Simulation summary

We ran MS2 on the Mo-Ir-Rh compound Mo2IrRh (space group P4/mmm) (+1.6% biaxial strain parallel to (001)) and found that its volume per atom is 14.8 A^3/atom.
We ran LDA on BaPt2As (barium platinum arsenide) (space group I-42d) (external pressure of 0.5 GPa) and found that its volume per atom is 26.3 A^3/atom.
When Ga3BN2As2 (space group Cm) is calculated with r²SCAN, the volume per atom is 14.6 A^3/atom.
We ran optB88-vdW on BaPbS2 (barium lead sulfide) (space group Pm) and found that its volume per atom is 31.5 A^3/atom.
We ran HSE on Mg3InGe8 (space group R-3m) and found that its volume per atom is 21.7 A^3/atom.
When CdPbBr6 (cadmium lead bromide) (space group R-3) is calculated with optB88-vdW, the volume per atom is 31.0 A^3/atom.
When In7PAs6 (space group R3m) is calculated with GFN1-xTB (tight binding), the volume per atom is 27.9 A^3/atom.
When Sr6Ca2N4Se (space group R3m) is calculated with GGA-PBEsol, the volume per atom is 26.0 A^3/atom.
When BaBi2Al2O7 (space group R32) (-1.5% biaxial strain in the (0001) plane) is calculated with GGA-PBEsol, the volume per atom is 17.2 A^3/atom.
We ran PET-MAD-S 1.6 (machine-learned potential) on Pb3Si5 (lead silicide) (space group Pmm2) and found that its volume per atom is 27.0 A^3/atom.
When YAlN2 (space group P3m1) (+3% uniaxial strain along [1-100]) is calculated with GGA-PBEsol, the volume per atom is 14.2 A^3/atom.
We ran HSE on Cu3AgIn (space group Cm) (at 5 GPa) (remark: doubtful: it relaxed to a cell whose proportions differ from the given one's by over 8%) and found that its volume per atom is 14.4 A^3/atom.
When Pb3P4 (lead phosphide) (space group P-43m) is calculated with r²SCAN, the volume per atom is 27.7 A^3/atom.
When YAgSi (yttrium silver silicide) (space group P-62m) is calculated with GGA-PBEsol, the volume per atom is 19.3 A^3/atom.
When Al3PSb2 (space group I-4m2) (-0.5% biaxial strain parallel to (110)) is calculated with PET-OMAD-S+D3(BJ) (machine-learned potential), the volume per atom is 25.0 A^3/atom.
When BaMgB2O5 (space group C2) (+1% biaxial strain parallel to (100)) is calculated with r²SCAN+D3(BJ), the volume per atom is 13.1 A^3/atom.
We ran rigid-ion Morse (force field) on ordered Ba0.2Sr0.4Ca0.4O (space group C2/m) and found that its volume per atom is 16.2 A^3/atom.
When the Pd-Al compound Pd3Al2 (space group I4/mmm) is calculated with r²SCAN, the volume per atom is 14.3 A^3/atom.
When ordered Hf0.5Zr0.5GeO4 (space group Cm) (external pressure of 15 GPa) is calculated with GGA-PBEsol, the volume per atom is 11.4 A^3/atom.
We ran GGA-PBEsol on Si3Se4 (space group Pbam) (ε_[010] = -0.8%, uniaxial) and found that its volume per atom is 20.3 A^3/atom.
We ran WC on ordered SrSe0.75S0.25 (space group Pm-3m) and found that its volume per atom is 29.2 A^3/atom.
We ran r²SCAN+D4 on BiSeCl (space group P6_3mc) and found that its volume per atom is 30.0 A^3/atom.
When the In-Cu-Bi compound InCu2Bi (space group Pmmn) is calculated with HSE, the volume per atom is 20.2 A^3/atom.
We ran LDA on ordered RbSbS0.5TeSe0.5 (space group P1) and found that its volume per atom is 34.9 A^3/atom.
When Ag2CuAsSe4 (space group I-4) is calculated with HSE, the volume per atom is 24.6 A^3/atom.
When AlB2As3 (space group P3m1) is calculated with r²SCAN, the volume per atom is 16.6 A^3/atom.
We ran GGA-PBEsol on Sr2Zn3Ge (strontium zinc germanide) (space group R-3m) and found that its volume per atom is 21.3 A^3/atom.
We ran GGA-PBEsol on the Ba-La-Au-Ga compound BaLaAuGa (space group F-43m) and found that its volume per atom is 28.1 A^3/atom.
We ran GGA-PBEsol on AgCuTlInSe4 (space group I-4) and found that its volume per atom is 26.2 A^3/atom.
When Sr4BaO5 (space group I4/mmm) is calculated with r²SCAN+D4, the volume per atom is 18.0 A^3/atom.
We ran HSE on MgBeHg2S4 (magnesium beryllium mercury sulfide) (space group I-42m) and found that its volume per atom is 21.7 A^3/atom.
We ran PET-MAD-S 1.6 (machine-learned potential) on 6H-SiC (-1% biaxial strain parallel to (10-10)) and found that its volume per atom is 10.2 A^3/atom. In experiments on unstrained SiC (6-layer polytype, P63mc), the volume is 10.36 Å³/atom (diffraction).